Mn$_{4}$BSb$_{2}$ (space group I4/mcm, #140) by r2SCAN meta-GGA => volume 15.7 Å³ per atom
Pt$_{4}$Cu$_{3}$Sb (space group R$\bar{3}$m, #166) by r2SCAN meta-GGA => volume 14.8 Å³ per atom
Cs$_{5}$InTa$_{6}$F$_{36}$ (space group P1, #1) by r2SCAN meta-GGA => volume 17.9 Å³ per atom
Li$_{4}$PtAg$_{4}$Sn$_{3}$ (space group P3m1, #156) by r2SCAN meta-GGA => volume 17.3 Å³ per atom
Ra$_{3}$Ge$_{4}$Se (space group I4/mcm, #140), spin-unpolarized by r2SCAN meta-GGA => volume 34.0 Å³ per atom
Tb5NiBi2 (space group Pnma) by r2SCAN meta-GGA => volume 27.7 Å³ per atom
Co$_{2}$AuGe$_{4}$ (space group R$\bar{3}$m, #166) by r2SCAN meta-GGA => volume 15.4 Å³ per atom
Cs$_{9}$Sc$_{20}$S$_{32}$ (space group P$\bar{3}$m1, #164) by r2SCAN+rVV10 => volume 24.6 Å³ per atom
Fe4Ni5P4 (space group I4/m) by r2SCAN meta-GGA => volume 12.5 Å³ per atom
BaHfP$_{2}$ (space group R$\bar{3}$m, #166) by r2SCAN meta-GGA => volume 24.6 Å³ per atom
MgB$_{2}$C$_{2}$ (space group Pbcn, #60) by DFT (PBEsol) => volume 9.4 Å³ per atom
ZrCo$_{2}$Si$_{2}$ (space group Pbcm, #57) by r2SCAN meta-GGA => volume 13.0 Å³ per atom
Ta5Se2 (space group I4/mmm) by r2SCAN+D4 => volume 19.0 Å³ per atom
TaSbO$_{4}$ (space group Cc, #9) by r2SCAN meta-GGA => volume 13.7 Å³ per atom [experiment: TaSbO4 (Pnna): volume 13.37 Å³/atom (diffraction)]
MnIn$_{14}$TcO$_{24}$ (space group P$\bar{1}$, #2) by r2SCAN meta-GGA => volume 12.9 Å³ per atom
Cd$_{2}$HfO$_{4}$ (space group P4$_{1}$22, #91) by r2SCAN meta-GGA => volume 14.1 Å³ per atom
BaPd$_{3}$S (space group Pm$\bar{3}$m, #221) by r2SCAN meta-GGA => volume 21.0 Å³ per atom
Sc$_{2}$Zr$_{3}$In$_{10}$Pb$_{5}$ (space group F222, #22) by r2SCAN meta-GGA => volume 23.9 Å³ per atom
Ir$_{2}$Mo$_{3}$O$_{12}$ (space group R$\bar{3}$c, #167) by HSE06 hybrid DFT => volume 17.4 Å³ per atom
Zr$_{2}$CdO (space group P6$_{3}$/mmc, #194) by r2SCAN meta-GGA => volume 17.4 Å³ per atom
Ca$_{3}$Pd$_{15}$Bi$_{2}$ (space group P6$_{3}$/mmc, #194) by BEEF-vdW => volume 18.2 Å³ per atom
Nb9Sn4C6 (space group R-3m) by r2SCAN+rVV10 => volume 14.6 Å³ per atom
PbZr$_{2}$TiO$_{8}$ (space group I$\bar{4}$2m, #121) by r2SCAN meta-GGA => volume 11.5 Å³ per atom
AlNbCl$_{8}$ (space group Cmcm, #63) by r2SCAN+rVV10 => volume 26.6 Å³ per atom